Computed values

Task: estimate the PBE result for hexagonal Mn3Ge in P63/mmc, no. 194 ((10-10)-plane biaxial strain: +3.6%).
Answer: volume 12.6 Å³ per atom

Q: What does PBEsol give for trigonal Y2InN3 in P-3m1, no. 164 (remark: without LO-TO splitting)?
A: The highest zone-center phonon frequency is 561 cm⁻¹.

Measurements on unstrained LaRu3Si2 (P63/m) find a volume of 16.55 Å³/atom (diffraction).
Q: What does MACE-MPA-0 (machine-learned potential) give for hexagonal LaRu3Si2 in P6/mmm, no. 191 (+1.5% axial strain in the [0001] direction)?
A: The volume is 17.0 Å³ per atom.

Q: What does PBE give for Na2H4NiSe2O10 in P-1?
A: The largest spin moment on one atom is 1.606 μB.

Task: estimate the PBEsol result for calcite LuBO3 in R-3c.
Answer: mean electron effective mass 0.47 electron masses

Task: estimate the rev-vdW-DF2 result for hexagonal SnCdTe2 in P-6m2, no. 187 (at p = 2 GPa).
Answer: lattice constant a 4.373 Å, lattice constant c 16.82 Å, density 5.800 g/cm³, mean distance to the nearest neighbour 2.855 Å, shortest distance from Sn to its first shell of neighbours 2.975 Å and longest distance from Sn to its first shell of neighbours 2.975 Å

Q: What does PBEsol give for monoclinic Sn2Cu5Te7 in C2, no. 5 (-1% axial strain in the [001] direction)?
A: The volume is 27.2 Å³ per atom.

Q: What does GFN1-xTB (tight binding) give for CSi5 in P3m1?
A: The volume is 18.3 Å³ per atom.

Task: estimate the PBE+D3(BJ) result for hexagonal AlB5N6 in P-6m2, no. 187.
Answer: lattice constant a 2.643 Å, lattice constant c 20.22 Å, density 2.241 g/cm³ and mean distance to the nearest neighbour 1.526 Å

Task: estimate the PBE result for GaAl2PAs2 in I-4m2.
Answer: mean electron effective mass 0.12 electron masses

Q: What does PBE0 give for orthorhombic Al4PSb3 in Pmm2, no. 25 ((001)-plane biaxial strain: +1%)?
A: The theoretical band gap is 1.95 eV.

Task: estimate the r2SCAN result for monoclinic BaNi2Ga2O7 in C2/c, no. 15.
Answer: net magnetic moment 0.00 μB per atom

Task: estimate the PBE0@PBE result for tetragonal KLaHf2O6 in P4/mmm, no. 123.
Answer: theoretical smallest direct gap 6.182 eV

Q: What does GW (G0W0 from PBE) give for trigonal ScGaAl2N4 in P3m1, no. 156?
A: The theoretical smallest direct gap is 4.151 eV.

Q: What does PBEsol give for monoclinic InSc5GaN7 in Cm, no. 8?
A: The theoretical smallest direct gap is 1.089 eV.

As measured, In0.5Ga0.5N (alloy, wurtzite, P63mc) has a band gap of 1.75 eV (film, 295 K, optical absorption).
Task: estimate the HSE06@PBE result for InGaN2 in P3m1 (-1% uniaxial strain along [11-20]).
Answer: theoretical smallest direct gap 1.328 eV

Task: estimate the PET-OMAD-S (machine-learned potential) result for tetragonal SrMg2PAs in P4mm, no. 99.
Answer: volume 26.6 Å³ per atom

Q: What does PBE give for trigonal GeSi3O8 in P3, no. 143 ((10-10)-plane biaxial strain: +1%)?
A: The lattice constant c is 8.932 Å, the density is 2.322 g/cm³, the mean distance to the nearest neighbour is 1.647 Å, the shortest distance from O to its first shell of neighbours is 1.632 Å, the longest distance from O to its first shell of neighbours is 1.768 Å and the strain normal to the (10-10) plane is -0.394 %.

In the lab, Te (P3221) at ambient pressure shows a highest zone-centre phonon of 142 cm⁻¹ (Raman).
Q: What does LDA give for tellurium-I (at p = 1.5 GPa) (remark: without LO-TO splitting)?
A: The highest zone-center phonon frequency is 125 cm⁻¹.

Q: What does WC give for a sheet of MgCl2?
A: The hole mass (harmonic mean over directions) is 0.953 m_e and the mean in-plane Young's modulus of the sheet is 37.38 N/m.

Q: What does PBEsol give for cubic MnZn4 in Im-3m, no. 229 (remark: not the ground state; doubtful)?
A: The net magnetic moment is 0.00 μB per atom.

Q: What does PBEsol give for SbGa4As5 in I-4?
A: The volume is 24.7 Å³ per atom.

Q: What does LDA give for monoclinic ZrMo5N6 in C2/m, no. 12 (remark: doubtful: it includes the strain energy of another functional's geometry)?
A: The formation energy is -1.01 eV per atom.

Measurements on YSe (Fm-3m) at ambient pressure find a volume of 23.76 Å³/atom (diffraction).
Q: What does PET-OMAD-S (machine-learned potential) give for rock-salt yttrium monoselenide in Fm-3m, no. 225 (at p = 3 GPa)?
A: The volume is 22.2 Å³ per atom.

Q: What does PBE+D3(BJ) give for rhombohedral antimony trisulfide in R-3m, no. 166 (remark: without LO-TO splitting)?
A: The highest zone-center phonon frequency is 289 cm⁻¹.

Q: What does r2SCAN give for trigonal CoAgCu in P3m1, no. 156 (remark: doubtful: it includes the strain energy of another functional's geometry)?
A: The formation energy is 0.28 eV per atom.

Q: What does HSE06@PBE give for trigonal Mg2Hg3Zn3S8 in P3m1, no. 156 ((0001) in-plane biaxial strain of +2%, no out-of-plane cell relaxation)?
A: The theoretical band gap is 1.25 eV.

Task: estimate the LDA result for ReIrCu2N6 in R-3 (at 4 GPa).
Answer: volume 9.8 Å³ per atom

Experimentally, TiC (Fm-3m) has a volume of 10.13 Å³/atom (diffraction).
Q: What does PBEsol give for rock-salt titanium carbide?
A: The volume is 9.9 Å³ per atom.

As measured, unstrained Ag2V4O11 (C2/m) has a volume of 12.13 Å³/atom (diffraction).
Q: What does MACE-MPA-0 (machine-learned potential) give for epsilon-silver vanadium oxide (+3% axial strain in the [001] direction)?
A: The volume is 13.0 Å³ per atom.

Q: What does revPBE+D3(BJ) give for In2NAs in P-4m2?
A: The lowest optical phonon at the zone centre (negative if imaginary) is 62.42 cm⁻¹.

Q: What does PBEsol give for monoclinic CaCrCl5 in C2/c, no. 15?
A: The volume is 24.0 Å³ per atom.